Compound  Space group  Case  Method  Remark  Result  experiment
TaNb2  I4/mmm  -  DFT (r2SCAN)  -  density 11.27 g/cc; energy relative to competing phases 4 meV/atom; cohesive energy 6.94 eV atom⁻¹; DOS(EF) 1.31 per eV per atom  -
Cs2AgCu2Fe2TaSe8  P2  -  hybrid DFT (HSE06)  -  calculated E_gap 1.40 eV  -
ordered La2GaSb0.5P0.5  Amm2  -  SCAN  -  density 5.76 g/cc; DOS(EF) 0.53 per eV per atom  -
Cs10MoAs14O3SI2  P1  (01-2) face  r2SCAN+rVV10  -  specific surface energy 0.18 J m⁻²  -
TaW2N5  Cmcm  -  DFT (r2SCAN)  -  ΔEf -0.64 eV atom⁻¹  -
Nb12Mn3Ru  Pm-3m  (110) face  DFT (r2SCAN)  -  specific surface energy 2.28 J m⁻²  -
Mg5CrAs4  P-3m1  -  r2SCAN+rVV10  -  maximum on-site magnetic moment 3.65 μ_B; μ_0M_s 0.05 T; magnitude of the spin polarisation P at the Fermi energy 41 %  -
TiTc3O12  R3m  -  DFT (r2SCAN)  -  ΔEf -1.68 eV atom⁻¹  -
rutile-type FeO2  -  double counting: fixed, bands: pbesol, kelvin: 600  PBEsol+DMFT at 600 K with a fixed double counting, paramagnetic  -  Eg (DMFT, paramagnetic) 0.0 eV; largest long-lived local moment along one axis in paramagnetic DMFT 2.85 μ_B; maximum DMFT instantaneous local moment √⟨m_z²⟩ 3.13 μ_B  -
β-Si3N4  -  -  diffusion Monte Carlo on cohesion (with LDA's fixed nodes)  -  DMC atomization energy per atom 6.10 eV atom⁻¹  Si3N4 (hexagonal): cohesive energy 5.93 eV per atom (atomization energy from thermochemical data at 298 K)
MnIrGe  P63/mmc  -  r2SCAN+rVV10  -  density 12.28 g/cc; energy relative to competing phases 67 meV/atom; cohesive energy 5.40 eV atom⁻¹; DOS(EF) 0.37 per eV per atom  -
Cu2MoTe5  P1  -  r2SCAN+rVV10  -  ΔEf -0.10 eV atom⁻¹  -
P3N5  P21/c  (100) face  DFT (r2SCAN)  -  ionization potential (IP) 6.54 eV  -
V4MnFe3  Im-3m  -  DFT (r2SCAN)  -  modulus of rigidity 97 GPa; modulus of elasticity 227 GPa  -
Mn7Ir5  Pmmm  -  DFT (r2SCAN)  -  maximum on-site magnetic moment 3.59 μ_B; μ_0M_s 0.26 T; magnitude of the spin polarisation P at the Fermi energy 18 %  -
Mg3SbN  P63/mmc  -  DFT (r2SCAN)  -  bulk elastic modulus 80 GPa  -
Ni2Pd7Sb  C2/m  (11-2) face  DFT (r2SCAN)  -  work function 4.71 eV  -
Li2CuFeO4  I-4m2  -  r2SCAN+U  -  calculated E_gap 0.65 eV  -
PtGa2SiS6  P21/c  -  HSE06+D3  -  calculated E_gap 2.27 eV  -
BaNiTe3  Pnma  -  DFT (r2SCAN)  -  density 6.39 g/cc; energy relative to competing phases 140 meV/atom; cohesive energy 3.54 eV atom⁻¹; DOS(EF) 0.45 per eV per atom  -
FeB  Cmcm  -  DFT-PBEsol  -  bulk elastic modulus 305 GPa  FeB (Pnma): bulk modulus 248 GPa (powder, X-ray diffraction in a diamond anvil cell to 24 GPa)
K2NaFe3O6  Cmc21  -  r2SCAN+U  -  stabilization energy of the most stable spin configuration found, collinear or not, relative to the trial's own configuration 17.3 meV per magnetic atom; non-collinear energy gain ΔE at fixed cell and atomic positions 14.2 meV per magnetic atom; relative spin angle θ for the closest neighbors that are not collinear 135 degrees; stabilisation energy of non-collinear magnetic order with respect to the lowest-energy collinear order 17.3 meV per magnetic atom; E(lowest coplanar or collinear) − E(noncoplanar) 0.0 meV per magnetic atom; stabilisation of the most favourable collinear or non-collinear magnetic structure with respect to FM 274 meV per magnetic atom  -
Ba5Sb3  P63/mcm  -  r2SCAN+rVV10  -  density 5.14 g/cc; energy relative to competing phases -38 meV/atom; cohesive energy 3.69 eV atom⁻¹  density 5.25 g/cm³ (Mn5Si3 type, X-ray diffraction)
Ag5S3  I4/m  -  r2SCAN+rVV10  -  calculated E_gap 0.81 eV  -
HfNi4As4  Pm  -  r2SCAN+rVV10  -  density 9.11 g/cc; DOS(EF) 0.51 per eV per atom  -
LaBi3O6  P21  -  r2SCAN+rVV10  -  magnetization M 0.00 Bohr magnetons per atom  -
NiZrO3  Cmcm  -  r2SCAN+U  -  average volume per atom 10.2 Å^3/atom  -
MgTaSbO6  Pbcn  -  r2SCAN+rVV10  -  magnetization M 0.00 Bohr magnetons per atom  -
AuTaSe  C2/m  -  r2SCAN+rVV10  -  magnetization M 0.00 Bohr magnetons per atom  -
CuCrTiO4  C2/m  -  r2SCAN+U  -  average volume per atom 10.9 Å^3/atom  -
YMnO2(BO3)  P3c1  -  r2SCAN+U  the magnetic order is undecided  maximum on-site magnetic moment 2.73 μ_B; μ_0M_s 0.40 T; ferromagnetic stabilization energy relative to the lowest competing magnetic order 0.0 meV per magnetic atom  -
K3Ag3P2  R-3m  (0001) face  r2SCAN+rVV10  -  ionization potential (IP) 2.45 eV  -